molybdenum zirconium vanadium sulfide MoZrVS6 (P3m1, No. 156) by rev-vdW-DF2 => crystallographic density D_x 4.236 g/cm3, nearest-neighbor distance averaged over all atoms 2.452 Å, a-axis length 3.381 Å, c lattice constant 17.04 Å, mean distance d_avg of the 6 nearest atoms from the Mo site 2.451 Å
Ti5Ru3 (P4/mmm) by PET-OMAD-S (machine-learned potential) => volume 14.6 Å³ per atom
Cu2HgSiS4 (I-42m, No. 121) by HSE06 => calculated minimum vertical band gap 1.668 eV, median optical transition energy 6.421 eV
VRhAuZn (I-4m2) by BEEF-vdW => DOS near E_F (about ±0.2 eV) 0.956 states/eV per atom, avg. Fermi velocity v_F 2.154 10⁵ m/s, spin polarisation near the Fermi level 60.59 %, max. atomic spin moment m_s 1.304 μ_B
Au2CoSn (Fm-3m) by MACE-MPA-0 (machine-learned potential) (remark: not the ground state; without LO-TO splitting) => highest optical phonon frequency at Γ 122 cm⁻¹
simple cubic Bi (Pm-3m, No. 221) by LDA => volume 33.1 Å³ per atom; vs lab value: Bi (R-3m): volume 35.38 Å³/atom (diffraction)
ruthenium oxide RuO4 (C2/c, No. 15) by r2SCAN+D3(BJ) => CBM effective mass 2.37 m0
Cs2HfClBr5 (I4mm, No. 107) by r2SCAN => E_f -2.10 eV atom⁻¹
zinc gallium aluminum sulfide ZnGaAlS4 (I-4, No. 82), at 0.5 GPa by optB88-vdW => calculated VBM–CBM gap 3.12 eV
intermetallic PuTl3 (Pm-3m, No. 221), +4.5% biaxial strain in the (111) plane by HSE06 => magnetization M 0.00 Bohr magnetons per atom
uranium ruthenium antimonide URuSb2 (P4/nmm, No. 129) by r2SCAN => calculated VBM–CBM gap 0.00 eV
SnCdSeTe (P6_3mc, No. 186) by AK13 (remark: doubtful) => direction-averaged optical dielectric constant 7.655, polarization-averaged long-wavelength refractive index 2.767
intermetallic AgCuIn (P-6m2, No. 187), at 9 GPa by r2SCAN => relative volume change -7.237 %
indium telluride In2Te (Cmcm, No. 63), at 2 GPa by LDA => DOS near E_F (about ±0.2 eV) 0.426 states/eV per atom
La2Ni2O5 (C2/c), at 4 GPa by PBEsol (remark: doubtful) => volume 11.8 Å³ per atom
ordered In0.875Ga0.125Se0.625S0.375 (P3m1, No. 156), at 3 GPa by HSE06+D3 => volume 25.7 Å³ per atom